PBE gives NaCl-type SmO (at 3 GPa) a lattice parameter a of 4.990 Å, a ρ_calc of 8.894 g/cc, an average nearest-neighbor distance of 2.495 Å, a smallest first-neighbour distance of samarium of 2.495 Å, a longest Sm bond length in the first coordination shell of 2.495 Å and a dilatation ΔV/V of -2.715 %. In experiments on SmO (Fm-3m) at ambient pressure, a = 4.943 Å (powder). PBE predicts that Mn2FeO3 (P-3m1, no. 164) has a lattice parameter a of 3.117 Å, a c of 7.541 Å, a ρ_calc of 5.595 g/cc and an average nearest-neighbor distance of 2.194 Å. PBE gives Ta2NbSi6 (C222, no. 21) a lattice parameter a of 4.810 Å, a b-axis lattice constant of 8.336 Å, a c of 6.607 Å, a ρ_calc of 7.813 g/cc and an average nearest-neighbor distance of 2.586 Å. r2SCAN predicts that Nb5MoC3B3 (P3m1, no. 156) (at 2.5 GPa) has a lattice parameter a of 3.254 Å, a c of 15.00 Å, a ρ_calc of 7.592 g/cc, an average nearest-neighbor distance of 2.199 Å, a smallest first-neighbour distance of boron of 2.047 Å and a longest B bond length in the first coordination shell of 2.644 Å. PBE gives Mn2Fe2PtNi5 (P4mm, no. 99) a lattice parameter a of 2.655 Å, a c of 17.31 Å, a ρ_calc of 9.665 g/cc, an average nearest-neighbor distance of 2.532 Å, a smallest first-neighbour distance of platinum of 2.655 Å and a longest Pt bond length in the first coordination shell of 2.667 Å. PBEsol predicts that GaVS4 (Cmmm, no. 65) (at 3 GPa) has a lattice parameter a of 7.767 Å, a b-axis lattice constant of 8.137 Å, a c of 3.357 Å, a ρ_calc of 3.896 g/cc, an average nearest-neighbor distance of 2.300 Å and a smallest first-neighbour distance of gallium of 2.310 Å. PBEsol gives a 2D sheet of ordered Zr0.5Ti0.5Te2 a lattice parameter a of 3.763 Å, a b-axis lattice constant of 6.527 Å, an average nearest-neighbor distance of 2.784 Å, an out-of-plane distance between the outermost atoms of 3.623 Å, a smallest first-neighbour distance of tellurium of 2.768 Å and a longest Te bond length in the first coordination shell of 2.859 Å. PBE+D3(BJ) predicts that AsP2 (P21/m, no. 11) has a lattice parameter a of 3.955 Å, a b-axis lattice constant of 3.478 Å, a c of 7.821 Å, a ρ_calc of 4.351 g/cc, an average nearest-neighbor distance of 2.334 Å and a lattice parameter β (conventional cell) of 103.8 deg. PBE gives InGa2AlO6 (Cm) (-2% uniaxial strain along [001]) a lattice parameter a of 12.71 Å, a b-axis lattice constant of 3.133 Å, a c of 5.865 Å, a ρ_calc of 5.495 g/cc, an average nearest-neighbor distance of 1.895 Å and a smallest first-neighbour distance of gallium of 1.837 Å. PBE predicts that Zr2Co12AlSn11 (P-6m2, no. 187) has a lattice parameter a of 5.306 Å and a c of 17.03 Å. PBE+D3(BJ) gives MoSSe (P-3m1, no. 164) a lattice parameter a of 3.212 Å, a c of 12.42 Å, a ρ_calc of 6.194 g/cc and an average nearest-neighbor distance of 2.444 Å. PBE predicts that BaPbO2S (P4/mmm, no. 123) (at 3 GPa) has a lattice parameter a of 4.380 Å, a c of 5.140 Å, a ρ_calc of 6.880 g/cc, an average nearest-neighbor distance of 2.448 Å, a smallest first-neighbour distance of lead of 2.190 Å and a longest Pb bond length in the first coordination shell of 2.190 Å. PBE+U gives Ba2GdTl10In (Immm) a lattice parameter a of 4.931 Å, a b-axis lattice constant of 12.69 Å and a c of 14.49 Å. PBE predicts that ordered Ba0.5Ca0.5TiO3 (Amm2, no. 38) has a lattice parameter a of 7.848 Å, a b-axis lattice constant of 5.647 Å, a c of 5.730 Å, a ρ_calc of 4.827 g/cc and an average nearest-neighbor distance of 2.026 Å. PBE gives MnFePtNi (Pmmm, no. 47) (-1.5% uniaxial strain along [100]) a lattice parameter a of 3.604 Å, a b-axis lattice constant of 3.810 Å, a c of 3.817 Å, a ρ_calc of 11.55 g/cc, an average nearest-neighbor distance of 2.622 Å and a smallest first-neighbour distance of iron of 2.622 Å. PBE predicts that ordered Cs0.5K0.5Fe2As2 (Cmmm, no. 65) has a lattice parameter a of 5.310 Å, a b-axis lattice constant of 15.05 Å, a c of 5.308 Å, a ρ_calc of 5.441 g/cc, an average nearest-neighbor distance of 2.584 Å and a smallest first-neighbour distance of iron of 2.342 Å. LDA predicts that ordered NaTa0.5Nb0.5O3 (P4/mmm, no. 123) (+3.6% uniaxial strain along [110]) has a lattice parameter a of 3.949 Å, a c of 7.811 Å, a ρ_calc of 5.677 g/cc, an average nearest-neighbor distance of 2.114 Å, a smallest first-neighbour distance of oxygen of 1.951 Å and a longest O bond length in the first coordination shell of 1.975 Å. PBEsol gives Co3Ni2Si10 (C2/m, no. 12) (-4.5% biaxial strain in the (001) plane) a lattice parameter a of 11.37 Å, a b-axis lattice constant of 5.083 Å, a c of 8.619 Å, a ρ_calc of 5.299 g/cc, an average nearest-neighbor distance of 2.247 Å and a smallest first-neighbour distance of cobalt of 2.236 Å. r2SCAN predicts that β-CrPO4 (Cmcm) (+1.5% biaxial strain in the (001) plane) (remark: not the ground state) has a lattice parameter a of 5.247 Å, a b-axis lattice constant of 7.892 Å, a c of 6.072 Å, a ρ_calc of 3.882 g/cc, an average nearest-neighbor distance of 1.604 Å and a smallest first-neighbour distance of phosphorus of 1.505 Å. As measured, CrPO4 (Cmcm) has a = 5.165, b = 7.75, c = 6.131 Å (on the paper's own axes). PBEsol gives ordered W0.75Mo0.25Si2 (C2/m, no. 12) (-1.5% uniaxial strain along [100]) a lattice parameter a of 12.20 Å, a b-axis lattice constant of 3.213 Å, a c of 8.458 Å, a ρ_calc of 9.122 g/cc, an average nearest-neighbor distance of 2.582 Å and a smallest first-neighbour distance of tungsten of 2.588 Å. PBEsol gives RbNiCl3 (P63/mmc) (-3% biaxial strain in the (0001) plane) a lattice parameter a of 6.669 Å, a c of 5.871 Å, a ρ_calc of 3.679 g/cc, an average nearest-neighbor distance of 2.555 Å, a smallest first-neighbour distance of nickel of 2.360 Å and a longest Ni bond length in the first coordination shell of 2.360 Å. Measurements on unstrained RbNiCl3 (P63/mmc) find a = 6.93, c = 5.89 Å (20 K, indexing of a neutron Laue pattern). PBEsol gives Au2CuInSn4 (Pmn21) (at 0.5 GPa) a lattice parameter a of 4.427 Å, a b-axis lattice constant of 10.72 Å, a c of 7.679 Å, a ρ_calc of 9.541 g/cc, an average nearest-neighbor distance of 2.725 Å and a smallest first-neighbour distance of tin of 2.758 Å. r2SCAN gives cinnabar-type mercury(II) telluride (at 0.5 GPa) a lattice parameter a of 4.616 Å, a c of 10.34 Å, a ρ_calc of 8.573 g/cc, an average nearest-neighbor distance of 2.724 Å and a closest interatomic contact involving mercury of 2.724 Å. In the lab, HgTe (coloradoite, F-43m) at ambient pressure shows a density of 8.07 g/cm³ (natural mineral, specific gravity). PBEsol gives TiBi2AlO6 (R-3, no. 148) (+1.2% biaxial strain in the (0001) plane) a lattice parameter a of 5.607 Å, a c of 12.78 Å, a ρ_calc of 8.430 g/cc, an average nearest-neighbor distance of 2.039 Å, a smallest first-neighbour distance of titanium of 2.024 Å and a longest Ti bond length in the first coordination shell of 2.024 Å. PBEsol predicts that CsCl-type VMn has a lattice parameter a of 2.837 Å, a ρ_calc of 7.702 g/cc, an average nearest-neighbor distance of 2.457 Å, a smallest first-neighbour distance of manganese of 2.457 Å and a longest Mn bond length in the first coordination shell of 2.457 Å. In the lab, it shows a = 2.9 Å (diffraction). PBEsol predicts that ordered CsCl0.6Br0.4 (Cmmm, no. 65) (-1% uniaxial strain along [010]) has a lattice parameter a of 5.898 Å, a b-axis lattice constant of 28.97 Å, a c of 4.154 Å, a ρ_calc of 4.355 g/cc, an average nearest-neighbor distance of 3.544 Å and a smallest first-neighbour distance of chlorine of 3.491 Å. PBE gives Zr2Fe3Ga (P63/mmc, no. 194) a lattice parameter a of 5.018 Å and a c of 8.190 Å. LDA predicts that Fe (Im-3m) has a lattice parameter a of 2.751 Å, a ρ_calc of 8.905 g/cc, an average nearest-neighbor distance of 2.383 Å, a smallest first-neighbour distance of iron of 2.383 Å and a longest Fe bond length in the first coordination shell of 2.383 Å. Experiment gives it a = 2.87 Å (α) and a density of 7.86 g/cm³ (α (bcc)). PBE predicts that MgHg3O4 (Pm) (at 2 GPa) has a lattice parameter a of 5.905 Å, a b-axis lattice constant of 3.518 Å, a c of 6.307 Å, a ρ_calc of 8.746 g/cc, an average nearest-neighbor distance of 2.126 Å and a mean distance d_avg of the 4 nearest atoms from the Hg site of 2.280 Å. PBE gives KSrHfBiO6 (F-43m, no. 216) (+0.75% biaxial strain in the (111) plane) a lattice parameter a of 8.376 Å, a ρ_calc of 6.899 g/cc, an average nearest-neighbor distance of 2.247 Å, a smallest first-neighbour distance of strontium of 2.905 Å, a longest Sr bond length in the first coordination shell of 2.992 Å and a strain component in the direction normal to (111) of -0.560 %. PBEsol gives calcium difluoride (CaF2) (Fm-3m, no. 225) a lattice parameter a of 5.421 Å, a ρ_calc of 3.256 g/cc and an average nearest-neighbor distance of 2.347 Å. In the lab, it shows a = 5.45 Å and a density of 3.18 g/cm³ (natural). rVV10 predicts that GeBi2Te4 (R-3m) (at 2 GPa) has a lattice parameter a of 4.373 Å, a c of 40.99 Å, a ρ_calc of 7.346 g/cc, an average nearest-neighbor distance of 3.060 Å, a smallest first-neighbour distance of germanium of 3.025 Å and a longest Ge bond length in the first coordination shell of 3.025 Å. When GeBi2Te4 (trigonal, R-3m) at ambient pressure is measured, a = 4.322 Å and the density is 7.512 g/cm³ (X-ray density).